tetragonal BiPd₆Sc (P4/mmm, #123)
functional: r2SCAN meta-GGA
net magnetic moment μ: 0.0 μ_B/atom

tetragonal rubidium hexabromotellurate(IV) (I4/m, #87)
functional: HSE06 hybrid DFT
theoretical bandgap energy: 2.7 eV
measured: Rb2TeBr6 (Fm-3m): optical gap 2.0 eV (300 K, diffuse reflectance)

trigonal Ba₃Ti₃O₁₂B₂ (P31m, #157), spin polarisation off
functional: r2SCAN meta-GGA
bulk modulus: 120 GPa

ZrSiO4 (I41/amd)
functional: HSE06 hybrid DFT
net magnetic moment μ: 0.0 μ_B/atom

CsY2CuS4 (Cmcm)
functional: derived from DFT (r2SCAN)
band gap of the r2SCAN starting point for G0W0: 1.26 eV

Ru2TiGe (Fm-3m)
functional: r2SCAN+DMFT at 600 K with a fixed double counting, paramagnetic
maximum instantaneous local moment along a single axis (DMFT): 1.47 Bohr magnetons
largest long-lived local moment along one axis in paramagnetic DMFT: 0.07 Bohr magnetons

orthorhombic HPOI₃AsF₆ (Pnma, #62)
functional: r2SCAN+rVV10
bulk modulus: 13 GPa

manganosite (manganous oxide)
functional: DFT (HSE06)
Eg (HSE06 starting point for G₀W₀): 2.89 eV

orthorhombic Ti₃GeO₈ (C222, #21)
functional: HSE06 hybrid DFT
theoretical bandgap energy: 4.0 eV

orthorhombic SOF₉As (Pnma, #62)
functional: r2SCAN+rVV10
theoretical bandgap energy: 5.6 eV

triclinic tetrasodium silicate (P1̄, #2)
functional: r2SCAN meta-GGA
net magnetic moment μ: 0.0 μ_B/atom

monoclinic ordered Sn₀.₅Ge₀.₅O₂ (P2/c, #13)
functional: HSE06 hybrid DFT
theoretical bandgap energy: 3.5 eV

hexagonal Cu(CO₃)(OH) (P6₃/m, #176)
functional: r2SCAN+rVV10
net magnetic moment μ: 0.0 μ_B/atom

tetragonal Mo₂ScO₆(1 0 1) (P4₂/mnm, #136)
functional: r2SCAN meta-GGA
E_surf: 1.2 J m-2

orthorhombic barium indium oxide
functional: r2SCAN meta-GGA
average volume per atom: 17 A^3/atom
measured: volume 16.97 Å³/atom (diffraction)

trigonal Ge₂Te₃ (P3̄1m, #162)
functional: r2SCAN meta-GGA
bulk modulus: 23 GPa

monoclinic GaNi₂As (P2₁/c, #14)
functional: r2SCAN meta-GGA
density: 8.11 g/cm3
formation energy ΔEcp relative to the most competing phases: 26 meV/atom
atomization energy per atom: 4.09 eV/atom
DOS(EF): 0.31 per eV per atom

monoclinic Ba₂SiSe₄ (P2₁/m, #11)
functional: r2SCAN+rVV10
heat of formation: -1.7 eV/atom

monoclinic V₃TiO₉ (C2/m, #12)
functional: HSE06 hybrid DFT
average volume per atom: 12 A^3/atom

tetragonal GaZn₂Mn (P4/mmm, #123)
functional: r2SCAN meta-GGA
average volume per atom: 14 A^3/atom

tetragonal W₂Si (I4/mcm, #140)
functional: r2SCAN meta-GGA
shear modulus of elasticity: 145 GPa
Young's modulus E: 375 GPa

orthorhombic BeCd₄Te₅ (Imm2, #44)
functional: r2SCAN+rVV10
net magnetic moment μ: 0.0 μ_B/atom

NbCoB3 (Cmcm)
functional: DFT (PBEsol)
theoretical bandgap energy: 0.0 eV

rhombohedral NbZr₃C₄ (R3̄m, #166)
functional: r2SCAN meta-GGA
density: 6.85 g/cm3
formation energy ΔEcp relative to the most competing phases: 7 meV/atom
atomization energy per atom: 7.66 eV/atom
DOS(EF): 0.25 per eV per atom